First-principles data

The (010) surface of SnGeS2 (Cm) (7.8 Å film) was studied in DFT-PBEsol, where its computed lowest direct bandgap equals 0.933 eV. Within DFT-PBEsol, the (10-11) surface of Ge3Si (R-3m) (10.3 Å film, hydrogen-capped) is found to have a computed lowest direct bandgap of 0.841 eV. ordered InTe0.5Se0.5 (#8) was studied in rev-vdW-DF2 (remark: doubtful: the gap is so narrow that the bands may be crossed or inverted), where its computed lowest direct bandgap equals 0.100 eV. A two-dimensional crystal of 3R-molybdenum disulfide (#160) (3-layer) was studied in HSE06@PBE, where its computed lowest direct bandgap equals 2.139 eV. ordered Cd0.5Zn0.5O (#156) was studied in HSE03, where its computed lowest direct bandgap equals 1.205 eV. Within r²SCAN+rVV10, a two-dimensional crystal of Ge1 Sb2 Se4 (#160) (1 layer thick) (remark: doubtful) is found to have a computed lowest direct bandgap of 0.503 eV. ordered LiTa0.5Nb0.5O3 (#148) was studied in DFT-PBEsol, where its computed lowest direct bandgap equals 2.972 eV. Within HSE06+D3(BJ)-ATM, a (100)-oriented surface of layered perovskite LiLaTiO4 (3.8 Å thick film) is found to have a computed lowest direct bandgap of 4.961 eV. Within DFT-HSE06, a (11-20)-oriented surface of C4 Si3 Ti1 (#156) (4.7 Å thick film) (remark: doubtful: the step to a band edge, which was taken from another method's bands, may not hold here) is found to have a computed lowest direct bandgap of 0.520 eV. tin disulfide (#122) was studied in r²SCAN+D3(BJ), where its computed lowest direct bandgap equals 2.259 eV. When SnS2 (CdI2 type (C6), P-3m1) is measured, the smallest direct gap is 2.88 eV (direct transition, optical absorption). Within PBE0@PBE, the (110) surface of Na2LiGaAs2 (Cmce) (13.9 Å film) is found to have a computed lowest direct bandgap of 1.988 eV. Within DFT-PBEsol, Al1 Ge2 Sb1 Se5 (#156) is found to have a computed lowest direct bandgap of 0.533 eV. Within HSE06@PBE, ordered W0.5Mo0.5Se2 (#51) is found to have a computed lowest direct bandgap of 1.583 eV. Experiment gives W0.5Mo0.5Se2 (alloy, P63/mmc) a smallest direct gap of 1.6 eV (80 K, reflectance). Within PBE+D3(BJ), a two-dimensional crystal of ordered Mg0.5Hg0.5I2 (#11) (2-layer) is found to have a computed lowest direct bandgap of 1.773 eV. The (001) surface of InSe (Pnnm) (8.3 Å film) was studied in DFT-PBEsol, where its computed lowest direct bandgap equals 1.281 eV. Measurements on bulk InSe (layered) find a smallest direct gap of 1.42 eV (optical). ordered Cd0.5Hg0.5S0.5Se0.5 (#156) was studied in DFT-HSE06, where its computed lowest direct bandgap equals 0.885 eV. A two-dimensional crystal of boron nitride (#187) (2-layer) was studied in rVV10, where its computed lowest direct bandgap equals 4.563 eV. In the lab, BN (hexagonal (h-BN), P63/mmc) shows a smallest direct gap of 6.4 eV (film, 300 K, photocurrent spectroscopy). A (10-10)-oriented surface of wurtzite zinc telluride (7.5 Å thick film) was studied in PBE0@PBE, where its computed lowest direct bandgap equals 3.256 eV. In the lab, ZnTe (P63mc) shows a band gap of 2.3 eV (nanostructure, micro-photoluminescence of single nanowires at room temperature). A (101)-oriented surface of Bi1 Br1 O4 Sc2 (#123) (7.2 Å thick film) was studied in DFT-PBEsol, where its computed lowest direct bandgap equals 3.042 eV. Within LAK, a two-dimensional crystal of S4 Se2 W3 (#8) (2-layer) is found to have a computed lowest direct bandgap of 1.386 eV. A two-dimensional crystal of GST124 (#160) (2-layer) was studied in DFT-HSE06 (remark: doubtful: the gap is so narrow that the bands may be crossed or inverted), where its computed lowest direct bandgap equals 0.134 eV. The (11-20) surface of BeZnO2 (P3m1) (5.9 Å film) was studied in DFT-HSE06, where its computed lowest direct bandgap equals 4.231 eV. A (100)-oriented surface of ordered In0.25Ga0.25Al0.5N (#82) (4.6 Å thick film) was studied in r²SCAN+D3(BJ)-ATM, where its computed lowest direct bandgap equals 1.165 eV. Within DFT-PBEsol, a (11-20)-oriented surface of Au1 In1 Te2 (#156) (6.8 Å thick film) is found to have a computed lowest direct bandgap of 0.686 eV. Within DFT-PBEsol, ordered Sc0.6Al0.4N (#71) is found to have a computed lowest direct bandgap of 0.989 eV. rhombohedral bismuth selenide (#166) was studied in HSE06@PBE, where its computed lowest direct bandgap equals 0.520 eV. Experimentally, Bi2Se3 (R-3m) has a band gap of 0.28 eV (tetradymite type). Within DFT-r2SCAN, Mo2S3Se (C2/m) is found to have a computed lowest direct bandgap of 1.622 eV. A (010)-oriented surface of As1 Ba1 Br1 (#9) (9.8 Å thick film) was studied in DFT-HSE06 (remark: doubtful: the cells may differ in a second way, such as a distortion that only some of them made, so their differences needn't come from the stated change), where its computed lowest direct bandgap equals 0.926 eV. A (11-20)-oriented surface of rhombohedral germanium telluride (10.5 Å thick film) was studied in DFT-HSE06, where its computed lowest direct bandgap equals 1.044 eV. Within DFT-PBEsol, a (001) film of PbTe (about 10 Å thick, with Sn for the outermost Pb) is found to have a computed lowest direct bandgap of 0.329 eV. Within r²SCAN+D3(BJ), a two-dimensional crystal of ordered In0.5Ga0.5Se (#164) (3-layer) is found to have a computed lowest direct bandgap of 1.265 eV. ordered Hf0.5Ti0.5S2 (#10) was studied in SCAN, where its computed lowest direct bandgap equals 0.534 eV.